- C6H4ClNO2 (space group P1), P = 2 GPa: mBEEF calculated minimum direct energy gap 3.560 eV
- C10H8Br2Fe (space group P2_1), P = 4 GPa: HSE12s calculated band gap 5.5 eV
- hcp Ru (space group P6_3/mmc): SCAN+rVV10 volume per atom 13 A^3/atom; vs experimental value: volume = 13.57 Å³/atom (diffraction)
- TiAu4 (space group C2/m): rMS-RPBEl (remark: doubtful: it includes the strain energy of another functional's geometry) energy per atom referenced to the I4/m structure 51.18 meV/atom
- CoAu3Sn4 (space group P-3m1): r2SCAN+rVV10 heat of formation -0.1 eV/atom
- NbAl2Co (space group I4/mmm), magnetic moments reversed on every other (110) plane: rMS-RPBEl magnetization M 0.0 μB/atom
- Ag3InP2O8 (space group C2/m), +3% isotropic strain within the (001) plane: hybrid DFT (HSE06) calculated minimum direct energy gap 3.243 eV, mh* (harmonic average over directions) 2.126 m₀, E_strain 7.296 meV/atom, average in-plane stress (tensile positive) 3.294 GPa
- ThCr2Si2-type SmCo2P2, -0.8% axial strain in the [001] direction: PBEsol+DMFT largest persistent d-electron local moment in the paramagnet 0.371 μB, largest unscreened (instantaneous) d-shell local moment 1.390 μB, m*/m_band 1.698
- HfNi4Li (space group F-43m): DFT (PBEsol) (remark: without LO-TO splitting) highest-frequency Γ mode without LO–TO splitting 393 cm-1
- Ru3NiAl6 (space group Amm2): PET-OMat-S (machine-learned potential) Hill shear modulus 84.65 GPa, Young's modulus (Voigt–Reuss–Hill average) 216.7 GPa, νH 0.280, longitudinal sound velocity vl (polycrystalline) 6.581 km/s, vt (polycrystal) 3.640 km/s, Debye temperature derived from elastic moduli 505.7 K
- SnTe3 (space group P4/nmm): OFR2 average DOS within approximately ±0.2 eV of the Fermi level 0.451 states/eV per atom
- NbSe2Cl2, two-dimensional structure, uniaxially strained in-plane by -1%, normal to a shortest lattice vector: hybrid DFT (HSE06) calculated band gap 2.2 eV